Crystal; Symmetry; System; Method; Volume [Å³/atom]; expt.
lead zirconium oxide (Pb₂ZrO₆); P3̄m1; -; DFT (r2SCAN); 12.1; -
HfGe₂Si₃N₈; Pm; -; MACE-MPA-0 (machine-learned potential); 12.2; -
Al₃Y₃AgCuIn; P6̄; -; PET-MAD-S 1.6 (machine-learned potential); 21.2; -
intermetallic LaNb₂Al₄; I4/mmm; -; MACE-MPA-0 (machine-learned potential); 19.4; -
La₂AgAs₂O; C2/m; under uniaxial strain of +1.6% in the [001] direction; DFT (r2SCAN); 22.6; -
Cd3Zn3SeTe5; P2/m; at 6 GPa; DFT (PBEsol); 22.1; -
C₈H₁₆N₂O₈S₂; P1̄; P = 4.5 GPa; r2SCAN+D3(BJ); 7.8; C8H16N2O8S2 (P-1) at ambient pressure: volume = 9.32 Å³/atom (295 K, diffraction)
Fe4Pd3Ni; I4/mmm; -1.6% biaxial strain in the (001) plane; SevenNet-l3i5 (machine-learned potential); 13.1; -
HgZn2S2Se; R3m; -; hybrid DFT (HSE06); 22.9; -
AgYPo2; R-3m; -; PET-MAD-S 1.6 (machine-learned potential); 31.6; -
C10H10AuN2S8; P-1; -; HSE06+D3(BJ); 13.0; volume = 13.30 Å³/atom (150 K, diffraction)
strontium calcium sulfide (SrCaS₄); P4/nbm; -; DFT (PBEsol); 21.6; -
B₂AsN; R3m; -; PET-MAD-S 1.6 (machine-learned potential); 9.7; -
intermetallic Ag₅Ni₄; I4/mmm; -; EAM (force field); 14.6; -
In₂Al₃N₄Sb; Imm2; -; DFT (PBEsol); 14.9; -
intermetallic Ba₂Sr₂Zn; I4/mmm; under uniaxial strain of +1.5% in the [100] direction; DFT (r2SCAN); 49.1; -